Computed values

Within r2SCAN+D3(BJ), sulfur substituting for selenium (SSe) (site 1 of 2) in Cu3Ga3Se2Te4 [Cc] (substituted fraction x = 1/4) is found to have a computed maximum bandgap in the neighbourhood of the Fermi energy of 0.551 eV and a computed HOMO-LUMO gap of 0.551 eV.

Sulfur substituting for oxygen (SO) (site 2 of 3) in TeO2 [Ima2] (substituted fraction x = 1/32) was studied in r²SCAN (remark: doubtful: it includes the strain energy of another functional's geometry), where its substitution energy E_sub equals 2.68 eV.

Within SevenNet-0 (machine-learned potential), a neutral tantalum interstitial (Ta_i) in HfZrTaS6 [P312] (27-atom simulation cell, with respect to the elemental phases) (remark: doubtful: it includes the strain energy of another functional's geometry) is found to have a defect formation energy of -0.75 eV.

Sulfur substituting for phosphorus (SP) (next to 6 Hf and 3 Os) in HfOsP [P31m] (substituted fraction x = 1/9) was studied in r²SCAN, where its lattice parameter along the a axis equals 6.360 angstrom, its cell parameter along the c axis equals 3.851 angstrom, its average distance from the dopant site to its 9 nearest neighbors equals 2.624 angstrom and its change in cell volume per atom equals -0.086 %.

Within PBEsol, a SrFeB(100) slab [P4/nmm] (9.2 Å thick film) is found to have a magnetization M of 0.19 Bohr magnetons per atom.

Within MS0, In substituting for Mg (4-fold site) in RbMg4Sb3 [R-3m] (1 in 16) is found to have a substitution energy E_sub of 1.04 eV.

Within PBEsol, Ag3Te [P63/mmc] is found to have a near-Fermi-level density of states (DOS, window half-width ≈ 0.2 eV) of 0.206 states/eV per atom.

Within RS-DDH, calcium substituting for magnesium (CaMg) in rock-salt MgO (substituted fraction x = 1/27) is found to have a computed maximum bandgap in the neighbourhood of the Fermi energy of 7.750 eV and a computed HOMO-LUMO gap of 7.750 eV. In experiments on undoped MgO (Fm-3m), the band gap is 7.8 eV.

Within r²SCAN, the (11-20) surface of TiPt2Al4 [R-3m] (10.7 Å film) (remark: doubtful) is found to have a magnetization M of 0.00 Bohr magnetons per atom.

Within r²SCAN, a (001)-oriented film of MoNi2 (~8 Å thick ({0001} of the parent hexagonal lattice), outermost Ni replaced by Cu) is found to have a WF of 4.82 eV.

The (100) surface of Zr2WGe2 [P4/mbm] (6.8 Å film) was studied in TASK, where its WF equals 3.64 eV.

A (010) film of WPt3Ni (about 14 Å thick (on the ordered crystal's own axes)) was studied in LDA, where its WF equals 5.26 eV.

Within PBEsol, oxygen substituting for fluorine (OF) in AgF3 [Im-3] (substituted fraction x = 1/24) is found to have a near-Fermi-level density of states (DOS, window half-width ≈ 0.4 eV) of 0.399 states/eV per atom.

a MgGeSb2(11-20) slab [P3m1] (8.9 Å thick film) was studied in r²SCAN, where its CBM depth below vacuum equals 4.75 eV.

A neutral tin monovacancy (VSn) (site 1 of 3) in Sn3Si4C3 [Cm] (30-atom supercell) was studied in PBEsol (remark: doubtful: a label or description may not fit the structure that was computed), where its near-Fermi-level density of states (DOS, window half-width ≈ 0.4 eV) equals 0.175 states/eV per atom.

Bi2MoO6 [Aea2] was studied in HSEsol, where its computed band gap E_g equals 3.05 eV. As measured, Bi2MoO6 (Pca21) has a band gap of 2.7 eV (approximate value).

Within PBEsol, Zr2Ag3 [I4/mmm] is found to have a lowest optical phonon frequency at Γ (imaginary shown as negative) of 103.2 cm-1.

Within HSE06, a neutral strontium monovacancy (VSr) in ordered Sr0.5Ca0.5Te2 [P4/nbm] (24-atom supercell) is found to have a computed maximum bandgap in the neighbourhood of the Fermi energy of 0.667 eV and a computed HOMO-LUMO gap of 0.000 eV.

Within r²SCAN, a Ta4Rh5(100) slab [I4/mmm] (8.4 Å thick film) is found to have a mean nearest-neighbour distance of 2.562 angstrom, a distance between the top and bottom atomic planes of the slab of 7.221 angstrom and a minimum nearest-neighbour distance of 2.482 angstrom.

Within HSE06, a neutral tellurium-on-cadmium antisite defect (TeCd) in CdZn3Se2Te2 [R3m] (32-atom supercell) is found to have an average outward breathing displacement of the defect's nearest neighbours of 0.139 angstrom and a maximum host-atom displacement Δr_max of 0.305 angstrom.

A (001)-oriented film of Y3Sc2 (approximately 8 Å in thickness, {11-21}-oriented in the parent hexagonal frame, lanthanum in place of the outermost scandium) was studied in PBEsol, where its near-Fermi-level density of states (DOS, window half-width ≈ 0.2 eV) equals 1.760 states/eV per atom.

MgAg6Al [P4/mmm] was studied in HSEsol, where its near-Fermi-level density of states (DOS, window half-width ≈ 0.4 eV) equals 0.243 states/eV per atom.

A (100)-oriented film of ScPd2Cu (film thickness ca. 10 Å, Miller indices {110} in the underlying tetragonal lattice, Au substitution at the outermost Cu positions) was studied in r²SCAN, where its computed band gap E_g equals 0.00 eV.

Cs2AlH5 [P4/mmm] was studied in HSE06, where its incompressibility equals 19 GPa.